Computed values

Q: What does DFT-PBE give for the (010) surface of Ni2GeSi (space group Pmn21) (5.4 Å film)?
A: The theoretical electronic band gap is 0.00 eV.

Task: estimate the DFT-HSE06 result for a (110)-oriented SnLi2Pb surface (space group Fm-3m, No. 225) (film 5.0 angstroms in thickness).
Answer: theoretical electronic band gap 0.00 eV

Task: estimate the PBE+D3(BJ) result for an atomically thin sheet of PtSnSe4 (space group C2/m, No. 12) (2 ML).
Answer: theoretical electronic band gap 0.54 eV

Task: estimate the DFT-PBEsol result for MgCdAl2In2S8 (space group Imm2).
Answer: theoretical electronic band gap 1.76 eV

Q: What does DFT-PBEsol give for Mg3SbAs (space group C2/m, No. 12)?
A: The theoretical electronic band gap is 0.42 eV.

Q: What does GLLB-SC give for beta-Si3N4?
A: The theoretical electronic band gap is 7.09 eV.
In the lab, Si3N4 (amorphous) shows a band gap of 5.0 eV (approximate value).

Q: What does TPSS give for a (11-20)-oriented Al3P2As surface (space group P3m1, No. 156) (film 9.8 angstroms in thickness)?
A: The theoretical electronic band gap is 0.94 eV.

Task: estimate the DFT-r2SCAN result for the (001) surface of Zr (space group Fm-3m) (11.3 Å film).
Answer: theoretical electronic band gap 0.00 eV
As measured, bulk Zr (phase not stated) has a band gap of 0 eV (a metal, no gap).

Q: What does DFT (LDA) give for a (010)-oriented Al3Ga2P5 surface (space group Cm, No. 8) (film 7.7 angstroms in thickness)?
A: The theoretical electronic band gap is 1.29 eV.

Task: estimate the HSE03 result for a sheet of 3R-WS2 (space group R3m) (1 layer).
Answer: theoretical electronic band gap 2.28 eV
Experiment gives WS2 (R3m) an optical gap of 2.0 eV (nanostructure, 1 layer, 295 K, photoluminescence).

Task: estimate the SCC-DFTB+LJ (tight binding) result for C (space group R-3m).
Answer: theoretical electronic band gap 0.00 eV
Measurements on C (diamond, Fd-3m) find a band gap of 5.5 eV (298 K).

Task: estimate the DFT-PBEsol result for a (010)-oriented Nb2AsP surface (space group Imm2, No. 44) (film 11.9 angstroms in thickness).
Answer: theoretical electronic band gap 0.00 eV

Q: What does DFT-PBEsol give for a (110)-oriented zinc-blende ZnSe surface (film 8.0 angstroms in thickness)?
A: The theoretical electronic band gap is 1.90 eV.
Experiment gives bulk ZnSe (F-43m) a band gap of 2.58 eV (298 K).

Task: estimate the GW (G0W0@PBEsol) result for rock-salt CaSe (space group Fm-3m, No. 225).
Answer: theoretical electronic band gap 3.56 eV
In the lab, CaSe (Fm-3m) shows a band gap of 3.85 eV.

Q: What does DFT-PBE give for a (110)-oriented CsCl-type CoBe surface (film 11.0 angstroms in thickness)?
A: The theoretical electronic band gap is 0.00 eV.

Task: estimate the r²SCAN0 result for SnTiSrBaO6 (space group I-4, No. 82).
Answer: theoretical electronic band gap 5.40 eV